Simulation summary

crystal, symmetry, case, theory, remark, highest optical phonon frequency at Γ [cm^-1], experiment
SrZnO₂ (strontium zinc oxide), Pnma, pressurized to 8 GPa, PET-OMat-S (machine-learned potential), without LO-TO splitting, 580, -
intermetallic TiAgAl₂, P-6m2, -, r2SCAN, without LO-TO splitting, 335, -
Al5 As1 Sb4, R3m, uniaxial [1-100] strain of +1%, PBEsol, without LO-TO splitting, 352, -
KMgCuS₂ (potassium magnesium copper sulfide), P2/c, -, r2SCAN, without LO-TO splitting, 414, -
YZn₃N₃ (yttrium zinc nitride), P6₃/mmc, -, SevenNet-0 (machine-learned potential), without LO-TO splitting, 470, -
orthorhombic InVO₄, -, "(100) biaxial strain, ε = +1.5%", PBEsol, without LO-TO splitting, 926, unstrained InVO4 (Cmcm): highest zone-centre phonon 918 cm⁻¹ (Raman)
Sr₃La₄O₉ (strontium lanthanum oxide), R32, -, PBEsol, without LO-TO splitting, 589, -
TaTi₃C₄ (tantalum titanium carbide), Pm-3m, -, MACE-MPA-0 (machine-learned potential), without LO-TO splitting, 599, -
intermetallic In₃Sc₂Os, P4/mmm, -, PBEsol, without LO-TO splitting, 297, -
Hg4 Mg3 Se2 Te5, R3m, -, PBEsol, without LO-TO splitting, 287, -
Mg1 S2 Se2 Zn3, R3m, -, MACE-MPA-0 (machine-learned potential), without LO-TO splitting, 333, -
Ta3V2W, Cmmm, -, r2SCAN, without LO-TO splitting, 241, -